DFT results

| Formula | Space group | lab value | Functional | Cell volume per atom [A^3/atom] |
|---|---|---|---|---|
| SnSb4As3 | P-3m1 | - | DFT (r2SCAN) | 29 |
| tetragonal Be2SnGeP4 | I-4, No. 82 | - | DFT (r2SCAN) | 19 |
| rhombohedral Mg2BeN2 | R-3m, No. 166 | - | DFT (r2SCAN) | 12 |
| rhombohedral InMo3Re3Se8 | R3, No. 146 | - | r2SCAN+rVV10 | 21 |
| cubic LiCoBeSi | F-43m, No. 216 | - | DFT (r2SCAN) | 10 |
| Ca3MgS4 | P4/mmm | - | r2SCANh | 22 |
| tetragonal Pb2TiO6 | P42/mnm, No. 136 | - | r2SCAN+U | 13 |
| epsilon-bismuth oxide | - | volume = 17.62 Å³/atom (293 K, diffraction) | DFT (r2SCAN) | 18 |
| monoclinic Ba2YCoO5 | P21/c, No. 14 | - | r2SCAN+U | 17 |
| cubic nickel oxide | Fm-3m, No. 225 | volume = 9.12 Å³/atom (diffraction) | r2SCAN+U | 9 |
| spinel cobalt rhodite | - | - | r2SCAN+U | 11 |
| NbS2 | P63/mmc | - | r2SCAN+rVV10 | 19 |
| zinc-blende boron phosphide | - | volume = 11.68 Å³/atom (diffraction) | hybrid DFT (HSE06) | 12 |
| trigonal CuSiPS | P3m1, No. 156 | - | r2SCAN+rVV10 | 18 |
| tetragonal Zn3Al2Si7Se4 | P-4m2, No. 115 | - | DFT (r2SCAN) | 22 |
| trigonal AcZrNbO6 | P-31c, No. 163 | - | DFT (r2SCAN) | 15 |
| Fe3Cu2Au3 | P4/mmm | - | DFT (r2SCAN) | 14 |
| trigonal CsPrMgCd2S5 | P3m1, No. 156 | - | DFT (r2SCAN) | 27 |
| triclinic KNa5AlAs3 | P-1, No. 2 | - | DFT (r2SCAN) | 24 |
| cubic CsBaSb | P-43m, No. 215 | - | DFT (r2SCAN) | 51 |
| hexagonal W2Si3As3S4 | P-6, No. 174 | - | r2SCAN+D4 | 21 |
| tetragonal MgBe4TeSe4 | I-4, No. 82 | - | r2SCAN+rVV10 | 20 |
| LiNiSbO4 | Pmc21 | - | r2SCAN+U | 11 |
| rhombohedral Sn3GeS4 | R3, No. 146 | - | r2SCANh | 27 |
| Li2CuVS4 | P-42m | - | DFT (r2SCAN) | 24 |
| HgGa2Te2 | P-6m2 | - | DFT (r2SCAN) | 33 |
| monoclinic zinc tungstate | - | volume = 11.03 Å³/atom (diffraction) | r2SCANh | 11 |
| monoclinic Hf2TiNb3O9N3 | P21, No. 4 | - | hybrid DFT (HSE06) | 10 |
| cubic potassium tantalate | Fd-3m, No. 227 | KTaO3 (Pm-3m): volume = 12.69 Å³/atom (298 K, diffraction) | DFT (r2SCAN) | 15 |
| AlGe3Sb | Pnma | - | HSE06+D3 | 25 |
| rhombohedral SiAsTe3 | R3m, No. 160 | - | DFT (r2SCAN) | 28 |
| cubic ScPt3H | Pm-3m, No. 221 | - | DFT (r2SCAN) | 13 |